First-principles data

Within vdW-DF-cx, InAlSSe [Pm] is found to have a calculated smallest direct gap of 1.109 eV. Within B1WC, ordered Cd$_{0.25}$Zn$_{0.75}$S$_{0.5}$Te$_{0.5}$ [Pm, no. 6] is found to have a calculated smallest direct gap of 1.343 eV. CsRb$_{2}$Au$_{3}$As$_{2}$ [R-3m, no. 166] was studied in GW (G0W0 from r²SCAN), where its calculated smallest direct gap equals 1.905 eV. AgBGeO4 [I-4] was studied in evGW0@PBEsol, where its calculated smallest direct gap equals 4.974 eV. Sr$_{2}$ScTaO$_{6}$ [P4/mmm, no. 123] was studied in HSEsol, where its calculated smallest direct gap equals 4.460 eV. zinc-blende CdSe [F-43m] (-1.6% uniaxial strain along [111]) was studied in DD-r²SCANH, where its calculated smallest direct gap equals 1.493 eV. Experiment gives unstrained CdSe (zincblende, F-43m) a band gap of 1.67 eV. Within DFT-HSE06, Ca$_{2}$RuH$_{6}$ [Fm-3m, no. 225] is found to have a calculated smallest direct gap of 3.874 eV. zinc-blende GaN [F-43m, no. 216] (under uniaxial strain of +3% in the [111] direction) was studied in DFT-HSE06, where its calculated smallest direct gap equals 2.746 eV. Measurements on unstrained GaN (zincblende, F-43m) find a band gap of 3.27 eV (direct). Within PBEsol0+SOC, Al4GeHfO10 [Amm2] (at 2.5 GPa) is found to have a calculated smallest direct gap of 6.849 eV. Within DD-r²SCANH, RbBiS2 [R3m] is found to have a calculated smallest direct gap of 2.650 eV. Within DD-RSH-CAM, In$_{2}$GaP$_{3}$ [P3m1, no. 156] is found to have a calculated smallest direct gap of 1.267 eV. Within r²SCAN0, alpha-Zn$_{2}$V$_{2}$O$_{7}$ (+3% isotropic strain within the (001) plane) is found to have a calculated smallest direct gap of 5.280 eV. Within TASK, Lu$_{3}$CuO$_{6}$ [P-1, no. 2] (under uniaxial strain of +2% in the [100] direction) is found to have a calculated smallest direct gap of 1.329 eV. MgGa$_{2}$Se$_{4}$ [Fd-3m, no. 227] (lattice parameters set to MgSc$_{2}$Se$_{4}$ values) was studied in DFT-HSE06, where its calculated smallest direct gap equals 1.190 eV. When unstrained MgGa2Se4 (defect chalcopyrite-like, tetragonal, I-4) is measured, the band gap is 2.96 eV (powder, 300 K, UV-Vis-NIR diffuse reflectance). LaAlIn$_{2}$O$_{6}$ [R-3, no. 148] was studied in HSE12, where its calculated smallest direct gap equals 4.662 eV. Ba$_{2}$AgSb [R3m, no. 160] was studied in sX-LDA, where its calculated smallest direct gap equals 0.863 eV. ZnGa$_{2}$SnN$_{4}$ [Pmm2, no. 25] was studied in DFT (LDA), where its calculated smallest direct gap equals 0.203 eV. Within DFT-r2SCAN, BaCu$_{2}$GeS$_{4}$ [P3$_{1}$21, no. 152] (+1.6% isotropic strain within the (0001) plane) is found to have a calculated smallest direct gap of 1.388 eV. In the lab, unstrained BaCu2GeS4 (P3121) shows a band gap of 2.49 eV (UV-vis diffuse reflectance). ZnPbF$_{6}$ [R-3, no. 148] was studied in GW (G0W0 from r²SCAN), where its calculated smallest direct gap equals 5.155 eV. AlB3N4 [P-43m] (at 4 GPa) was studied in GFN1-xTB (tight binding), where its calculated smallest direct gap equals 5.400 eV. RbCdSb [P6$_{3}$/mmc, no. 194] was studied in LC-ωPBE, where its calculated smallest direct gap equals 4.967 eV. Within B3LYP, Mg$_{2}$ZnBN$_{3}$ [P6$_{3}$/mmc, no. 194] is found to have a calculated smallest direct gap of 2.561 eV. ordered MgS$_{0.5}$Se$_{0.5}$ [R-3m, no. 166] (-3% isotropic strain within the (0001) plane) was studied in MN12-SX, where its calculated smallest direct gap equals 4.181 eV. Within WC, NaGaAs [C2/m, no. 12] (remark: doubtful: the gap is so narrow that the bands may be crossed or inverted) is found to have a calculated smallest direct gap of 0.332 eV.